Simulation summary

| formula | symmetry | case | theory | remark | result | measured |
|---|---|---|---|---|---|---|
| AlAs | - | - | PBEsol | - | shear modulus G 40 GPa; E 101 GPa | shear modulus = 44 GPa, Young's modulus = 116 GPa |
| TaWO5 | P-1 | - | r2SCAN+U | without LO-TO splitting | highest phonon wavenumber at q = 0 (without LO–TO splitting) 946 cm^-1 | - |
| Cs$_{2}$ZrB$_{2}$O$_{6}$ | R-3m | - | AMSET (on r2SCAN's bands) | - | electron drift mobility in the photodiode 8.3 cm²/Vs; photodiode hole mobility μ$_{h}$ 4.2 cm²/Vs | - |
| melilite-type CuBa$_{2}$Ge$_{2}$O$_{7}$ | - | - | r2SCAN+U with the gap of HSE06, with independent particles | - | film k at 248 nm 0.06; Re(ñ) of the film at 248 nm 1.90 | - |
| Hf2AlC MAX phase | P63/mmc | - | Meep, on r2SCAN | - | extinction ratio of the wire grid at 365 nm 29.6 dB; WGP transmittance at 365 nm 65 % | - |
| YNiC2 | Amm2 | - | isotropic Eliashberg theory in r2SCAN | - | isotropic Eliashberg T$_{c}$ 2.1 K | - |
| CdZnTeSe | R3m | - | r2SCAN | - | lattice thermal conductivity κ$_{a}$ at room temperature from r2SCAN BTE calculations 7.25 W/mK; κ$_{L}$ along b at room temperature (r2SCAN, phonon BTE) 7.25 W/mK; c-axis lattice thermal conductivity at room temperature from the Boltzmann transport equation with r2SCAN 6.41 W/mK; phonon mean free path at 50% cumulative lattice thermal conductivity at room temperature (BTE, r2SCAN) 104.4 nm; κ$_{L}$ (avg., isotopically pure, 300 K, r2SCAN-BTE) 7.11 W/mK; 4ph scattering rate Γ$_{4ph}$ normalised by the total rate for heat-carrying modes at room temperature (BTE with r2SCAN force constants) 18.6 % | - |
| La$_{4}$PbSe$_{3}$ | I4/mmm | - | r2SCAN | - | shear modulus G 35 GPa; E 89 GPa | - |
| Cs2Pd3Bi2 | C2/m | - | r2SCAN+rVV10, from the Fermi surface | - | direction-averaged plasma frequency 2.95 eV | - |
| CuCoHf$_{2}$Ge$_{2}$ | P3m1 | - | r2SCAN | - | average 400–700 nm optical absorption per particle volume for a small spherical nanoparticle in water 9.6 μm² per μm³ | - |
| CeNa$_{2}$O$_{3}$ | C2/c | - | r2SCAN | - | D$_{calc}$ 4.55 g/cc; energy relative to the most stable decomposition products -75 meV per atom; cohesion energy 5.11 eV/atom | - |
| HgZn3Se4 | Pmn21 | temperature: 300, mass of: Hg, mass: 65.4 | Boltzmann equation in r2SCAN+rVV10, with Hg's mass set to 65.4 | - | Tr(κ$_{ph}$)/3 at room temperature from the phonon Boltzmann equation at the r2SCAN level, with one atomic species assigned a different mass 4.60 W/mK; largest eigenvalue of κ$_{lat}$ (r2SCAN, phonon BTE, T = 300 K, one element's mass altered) 4.81 W/mK; minimum over directions of the lattice thermal conductivity κ$_{l}$ at room temperature from r2SCAN Boltzmann transport with mass substitution on one element 4.42 W/mK; lattice thermal conductivity anisotropy κ$_{max}$/κ$_{min}$ at room temperature with one element's mass changed (BTE, r2SCAN) 1.09; direction-averaged κ$_{L}$ at room temperature without isotope scattering (r2SCAN phonon BTE, modified atomic mass for one element) 4.67 W/mK; mean relative phonon linewidth at room temperature (BTE, r2SCAN, one element's mass changed) 1.99 % | - |
| Rh$_{2}$NpLi | Fm-3m | - | r2SCAN | - | largest local moment 3.26 Bohr magnetons; spontaneous magnetization 0.64 T; unsigned degree of spin polarisation at E$_{F}$ 59 %; energy of the lowest non-ferromagnetic order relative to the ferromagnetic state 59 meV per magnetic atom | - |
| ZnSr$_{2}$SbP | Cmc2$_{1}$ | - | HSE06 | - | computed minimum direct energy gap 1.42 eV | - |
| TiHf$_{2}$N$_{3}$ | I4/mmm | - | r2SCAN | - | cell volume per atom 11.0 Å^3/atom | - |
| BiPd$_{2}$Ba | Pmmn | - | r2SCAN | - | cell volume per atom 27.1 Å^3/atom | - |
| ZnBa$_{2}$O$_{2}$Cl$_{2}$ | C2/m | - | HSEsol | - | optical permittivity ε$_{opt}$ 3.26; minimum optical phonon frequency at q = 0 78 cm^-1; maximum zone-center phonon frequency with LO-TO splitting 766 cm^-1 | - |
| AgLaOSe | P4/nmm | - | r2SCAN | - | maximum directional lattice thermal conductivity at room temperature from the Boltzmann transport equation with r2SCAN 2.32 W/mK | - |
| SbTe$_{2}$ | P-3m1 | - | vdW-DF-cx | - | computed band gap E$_{g}$ 0.00 eV | - |
| Dy$_{3}$P$_{2}$Se | P-3m1 | - | r2SCAN | - | λ⟨ω²⟩ (r2SCAN) 89 meV²; ω$_{log}$ 17.5 meV | - |
| ordered Mg$_{0.5}$Cd$_{0.5}$Se | Pna2$_{1}$ | - | HSEsol | without LO-TO splitting | highest phonon wavenumber at q = 0 (without LO–TO splitting) 296 cm^-1 | - |
| BiSc3Te3 | P21/m | - | r2SCAN, intrinsic part, bands filled at 300 K | - | spin Hall conductivity σ$_{SH}$ from the r2SCAN meta-GGA -53 ħ/e S/cm; r²SCAN intrinsic SHC for a spin current polarized along its flow direction 170 ħ/e S/cm | - |
| SnCu$_{2}$BaSe$_{4}$ | Ama2 | - | phonons at Γ and the response to a field (r2SCAN+rVV10) | - | ε$_{static}$ as supplied to AMSET 12.3; effective polar optical phonon energy ħω_po 20 meV | - |
| SnLa$_{3}$Te$_{2}$ | C2/c | - | r2SCAN | - | D$_{calc}$ 6.25 g/cc; energy relative to the most stable decomposition products -15 meV per atom; cohesion energy 4.87 eV/atom; density of states at the Fermi energy 0.37 per eV per atom | - |
| AlFe$_{3}$Si$_{2}$ | P-3m1 | double counting: fixed, bands: r2scan, kelvin: 600 | r2SCAN+DMFT at 600 K with a fixed double counting | with mostly assumed scattering | thermoelectric power factor S²σ of the paramagnetic phase at 600 K from DMFT 71.9 μW/(cm K²); electronic contribution to the thermal conductivity at 600 K (DMFT) 49.8 W/mK | - |
| Sc$_{3}$Se$_{2}$S | Immm | - | r2SCAN, from the optical spectrum | - | plasma frequency ω$_{p}$ of the free electrons 4.53 eV | - |
| SiBrCl2 | C2/m | - | HSE06 | - | net magnetization 0.00 μB per atom | - |
| CuMg$_{2}$Ca$_{2}$P$_{3}$ | P6$_{3}$/mmc | - | r2SCAN+rVV10 | - | maximum M$_{2}$ (longitudinal acoustic mode) 3.45 10⁻¹⁵ s³/kg; largest Brillouin scattering figure of merit n⁷p²/ρv 207 10⁻⁹ m² s/kg; mean refractive index change per unit pressure 2.31 10⁻³ per GPa; highest photoelastic stress coefficient 14.86 per TPa | - |
| Ti$_{5}$CN$_{4}$ | R-3m | - | r2SCAN+rVV10 | - | shear modulus G 208 GPa; E 506 GPa | Ti5CN4 (alloy, Fm-3m): Young's modulus = 451 GPa (298 K, sound velocity) |
| (211) Os$_{2}$Zr$_{4}$N surface | Fd-3m | - | r2SCAN | - | γ$_{surf}$ 2.31 J m⁻² | - |
| Zr$_{3}$HfO | C2/m | - | anisotropic Eliashberg theory in r2SCAN | - | anisotropic Migdal–Eliashberg critical temperature T$_{c}$ calculated with r²SCAN 0.1 K | - |
| V$_{4}$NiCuO$_{12}$ | P-1 | - | r2SCAN+U | - | bulk modulus B 57 GPa | - |